First-principles data

## Sn₂GeSi₅ (#160)
PBEsol results
calculated energy gap: 0.00 eV

## Cr2WMoN4 (P3m1), P3m1 order with 9% unlike pairs
r2SCAN+rVV10 results
density of electronic states g(E) within roughly 0.4 eV on either side of the Fermi level: 0.557 states/eV per atom

## Pt₂GeSi (#31)
PW91 results
average volume per atom: 16.4 Å^3/atom

## D019 Ti₃Ga (#194), -0.75% uniaxial strain along [11-20]
r2SCAN results
remark: without LO-TO splitting
highest-frequency Γ mode without LO–TO splitting: 298 cm^-1

## Na₂CdSn (#194)
PBEsol results
cell parameter a: 4.947 Å
cell length c: 10.03 Å
density: 4.327 g/cm^3
average nearest-neighbor distance: 3.075 Å
lab value: a = 4.99, c = 10.111 Å (X-ray diffraction)

## SnMoTe₄ (#156), at 4 GPa
r2SCAN+rVV10 results
density of electronic states g(E) within roughly 0.2 eV on either side of the Fermi level: 0.579 states/eV per atom

## AlInAu₂Sb₄ (#16)
WC results
calculated energy gap: 0.00 eV

## TiMoN (#15)
PW91 results
density of electronic states g(E) within roughly 0.4 eV on either side of the Fermi level: 0.583 states/eV per atom

## Hf2Ag (I4/mmm), on the lattice of Hf2Cu
PBEsol results
average nearest-neighbor distance: 2.852 Å
Ag-site bond length averaged over the 12 nearest neighbours: 2.946 Å

## wurtzite CdS
MACE-MPA-0+D3(BJ) (machine-learned potential) results
bulk elastic modulus: 56 GPa
lab value: bulk modulus 62 GPa

## LiBeAs (#129), -1% uniaxial strain along [100]
GLLB-SC results
directional harmonic mean hole mass ⟨1/mh*⟩⁻¹: 0.316 m_e

## dhcp Au, -1.5% uniaxial strain along [0001]
PBEsol results
remark: doubtful: the k-mesh, or the interpolation on it, may be too coarse
density of electronic states g(E) within roughly 0.2 eV on either side of the Fermi level: 0.295 states/eV per atom

## In₂Ga₂AsP₃ (#160)
MACE-MPA-0+D3(BJ) (machine-learned potential) results
average volume per atom: 23.7 Å^3/atom

## Ga₈Te₃Se₃S₂ (#6)
PBE+D3(BJ) results
average volume per atom: 25.8 Å^3/atom

## Li3V8ZnO16 (P-4m2)
PBE+U results
average volume per atom: 10.8 Å^3/atom

## Cd₄SeSTe₂ (#6), +1.2% biaxial strain in the (001) plane
HSE06 results
calculated minimum direct band gap: 0.595 eV

## Cd₂TeSe (#115), -1.2% biaxial strain in the (110) plane
mBJ results
electron effective mass m*: 0.15 m_e

## K₅AgS₃ (#189), +1.5% biaxial strain in the (0001) plane, other dimensions held
HSE06@PBE results
calculated energy gap: 2.03 eV

## CdGeNBi (P3m1)
PBEsol results
formation energy: 0.37 eV per atom

## L12 Fe₃Ge
PW91 results
average volume per atom: 12.1 Å^3/atom
lab value: Fe3Ge (P63/mmc): volume 12.21 Å³/atom (diffraction)

## ErCo4Si (P-6m2)
PBE results
average volume per atom: 13.6 Å^3/atom

## Zr4S5Te2Se, sheet
PBE results
average nearest-neighbor distance: 2.633 Å
distance between the outermost atomic planes: 3.595 Å
cell parameter a: 3.747 Å
unit cell dimension b: 13.04 Å
Zr-site bond length averaged over the 6 nearest neighbours: 2.677 Å

## In₈P₃As₂Sb₃ (#6)
PBEsol results
formation energy: -0.11 eV per atom

## W₂MoS₃Se₃, atomically thin sheet
PBEsol results
remark: doubtful
ionization energy: 5.48 eV

## Sc₂GeSnO₆ (#146)
MACE-MPA-0 (machine-learned potential) results
formation energy: -2.50 eV per atom

## MnNiW₂O₈ (#12)
PBE+U results
cell parameter a: 10.66 Å
unit cell dimension b: 9.407 Å
cell length c: 7.267 Å
lattice angle β of the conventional cell: 107.7 °

## Al₂InGaO₆ (#146), -0.8% uniaxial strain along [11-20]
PBEsol results
cell parameter a: 5.023 Å
cell length c: 13.36 Å
density: 5.739 g/cm^3
average nearest-neighbor distance: 1.906 Å
shortest In–neighbor distance in the first coordination shell: 2.068 Å
distance from In to its farthest first-shell neighbor: 2.296 Å

## face-centered cubic Ni, spins ferromagnetic
r2SCAN results
density of electronic states g(E) within roughly 0.4 eV on either side of the Fermi level: 1.287 states/eV per atom
spin polarization P close to the Fermi level: -78.14 %
maximum local spin moment: 0.748 μ_B
lab value: Ni (Fm-3m): ordered moment 0.6 μB (for Ni, reduced to saturation at 0 K)

## Cs₄Au₆S₅ (#157), +4.5% biaxial strain in the (0001) plane
HSE06 results
calculated energy gap: 3.15 eV

## Na₆CTe (#166)
TPSS results
density of electronic states g(E) within roughly 0.2 eV on either side of the Fermi level: 0.386 states/eV per atom

## Ag5Ti2F13 (C2/m), +1.5% biaxial strain in the (001) plane
RPBE results
calculated minimum direct band gap: 1.942 eV

## MnPtGe (P42/mmc)
r2SCAN results
formation energy: -0.45 eV per atom